Within GGA-PBE, the N_O defect in stishovite (SiO2) (25% N) is found to have a lattice parameter a of 4.282 Å, a c of 2.752 Å, an avg. dopant–NN distance (3 neighbors) of 1.834 Å and a lattice volume change on a per-atom basis of 3.269 %.
A neutral Ga vacancy in AuGaO2 (space group P63/mmc) (32-atom cell) was studied in PW91 (remark: doubtful), where its mean density of states in a window of roughly ±0.4 eV centred on E_F equals 0.367 states/eV per atom.
The Vac_Zr^{0} defect in orthorhombic ordered Zr0.5Ti0.5Si (space group Pmc21, no. 26) (32-atom cell) was studied in GGA-PBE, where its mean outward NN displacement Δr around the defect equals -0.123 Å and its maximum host-atom displacement Δr_max equals 0.162 Å.
The Cl_Te defect (site 2 of 3) in trigonal ordered WSe0.5Te1.5 (space group P3m1, no. 156) (8.33% Cl) was studied in rev-vdW-DF2, where its lattice parameter a equals 3.444 Å, its c equals 13.89 Å, its avg. dopant–NN distance (3 neighbors) equals 2.499 Å and its lattice volume change on a per-atom basis equals -1.563 %.
Within DFT-LDA, the Vac_Nb^{0} defect in orthorhombic HfNbC2 (space group Pmmn, no. 59) (32-atom cell) is found to have a mean density of states in a window of roughly ±0.4 eV centred on E_F of 0.273 states/eV per atom.
orthorhombic HfNbGe4 (space group F222, no. 22) was studied in GGA-PBE, where its mean atomic volume equals 17.2 Å3/atom.
Within PBE+D3(BJ), the (110) surface of rock-salt CaO (space group Fm-3m) (13.7 Å film) is found to have a computed smallest direct gap of 2.221 eV. Experimentally, bulk CaO (NaCl type, Fm-3m) has a smallest direct gap of 6.88 eV (single crystal, 2 K, direct gap at X point).
CuPt-ordered InGaSb2 (space group R3m) was studied in GGA-PBEsol, where its lattice parameter a equals 4.468 Å and its c equals 21.94 Å.
Within r2SCAN meta-GGA, the (11-20) surface of TiV3Al2C2 (space group P3m1) (7.3 Å film) is found to have a computed E_g of 0.00 eV.
Within GGA-PBE, monoclinic Ga2Al2SiO8 (space group C2/m, no. 12) is found to have an enthalpy of formation of -2.47 eV per atom.
Within GGA-PBEsol, a (010)-oriented surface of orthorhombic PtNiGeSi (space group Pmc21, no. 26) (5.9 Å film) is found to have an electron work function of 4.80 eV.
Within GGA-PBEsol, the Vac_O^{0} defect in trigonal BaSb2O6 (space group P-31m, no. 162) (27-atom cell) is found to have a mean outward NN displacement Δr around the defect of -0.054 Å and a maximum host-atom displacement Δr_max of 0.206 Å.
Within revPBE+D3(BJ), a 2D form of GaTe is found to have a valence band maximum below the vacuum level of 5.13 eV.
Within GGA-PBEsol, Pt substituting for Co in Heusler FeCo2In (space group Fm-3m) (1 in 16) is found to have a total spin magnetic moment of the cell of 41.24 Bohr magnetons and a maximum site-projected spin moment of 2.845 Bohr magnetons.
Within PBE+D3(BJ), the Br_Se defect (site 4 of 6) in monoclinic Hf4SSe6Te (space group Pm, no. 6) (1 in 12) is found to have a computed energy gap between occupied and unoccupied states of 0.000 eV.
Within HSE06 hybrid DFT, a sheet of NiPS4 (space group C2/m) (2 layers) (remark: doubtful: this k-mesh is coarse for a metal) is found to have an electron work function of 6.23 eV.
Within GGA-PBEsol, the (110) surface of PtNiGa2 (space group P4/mmm) (6.4 Å film) (remark: doubtful) is found to have a mean density of states in a window of roughly ±0.2 eV centred on E_F of 0.553 states/eV per atom.
Within GGA-PBEsol, a (100)-oriented surface of orthorhombic CoAgIr (space group Imm2, no. 44) (6.7 Å film) is found to have an electron work function of 4.44 eV.
The (001) surface of Cu2Zn (space group Cmcm) (3.7 Å film) was studied in GGA-PBEsol, where its mean nearest-neighbour distance equals 2.493 Å, its z_max − z_min of the slab's atomic positions equals 1.923 Å and its min. internuclear distance equals 2.452 Å.
A (001)-oriented film of VO2 (about 7 Å thick) was studied in DFT-LDA, where its electron work function equals 5.20 eV.
The Ni_Se^{0} defect in hexagonal NiSe (32-atom cell, Ni-rich) was studied in DFT-LDA (remark: doubtful: it includes the strain energy of another functional's geometry), where its energy of formation equals 1.29 eV.
A (110)-oriented surface of sinoite (Si2N2O) (14.1 Å film) was studied in PBE+D4, where its valence band maximum below the vacuum level equals 6.70 eV.
A (001)-oriented surface of ε-FeSi-type NiSi (9.0 Å film) was studied in optB86b-vdW, where its computed E_g equals 0.00 eV. Experiment gives bulk NiSi (Pnma) a band gap of 0 eV (metallic, no gap).
A (100)-oriented surface of tetragonal TiNiSi (space group P4/nmm, no. 129) (3.6 Å film) was studied in MACE-MPA-0 (machine-learned potential), where its E_surf equals 2.24 J/m^2.
Within GGA-PBE, a (110)-oriented film of RuAl (about 11 Å thick, with Ti for the outermost Al) is found to have an electron work function of 4.70 eV.
cubic GdN (space group Fm-3m, no. 225) was studied in DFT-LDA, where its maximum site-projected spin moment equals 6.952 Bohr magnetons. Experiment gives GdN (Fm-3m) an ordered moment of 7 μB (film, 79.4 nm, for Gd, SQUID saturation magnetisation).
rock-salt ZnO was studied in GGA-PBE (remark: doubtful), where its lattice parameter a equals 4.339 Å. When it is measured, a = 4.28 Å (NaCl type).
TiO2-II was studied in GGA-PBEsol, where its computed smallest direct gap equals 2.677 eV. Experimentally, TiO2 (anatase, I41/amd) has a smallest direct gap of 3.5 eV.
The (10-10) surface of TaNbN2 (space group P-3m1) (5.1 Å film) was studied in GGA-PBE, where its mean density of states in a window of roughly ±0.2 eV centred on E_F equals 0.630 states/eV per atom.
Within GGA-PBE, the In_i^{0} defect in rhombohedral Cd2InGa3O8 (space group R-3m, no. 166) (28-atom cell, from the pure elements) is found to have an energy of formation of 4.98 eV.
A (001)-oriented surface of rock-salt LaP (15.1 Å film) was studied in GGA-PBEsol (remark: doubtful: it includes the strain energy of another functional's geometry), where its E_surf equals 0.70 J/m^2.
hexagonal Nb2MoN3 (space group P-6m2, no. 187) was studied in GGA-PBEsol, where its lattice parameter a equals 2.911 Å and its c equals 8.499 Å.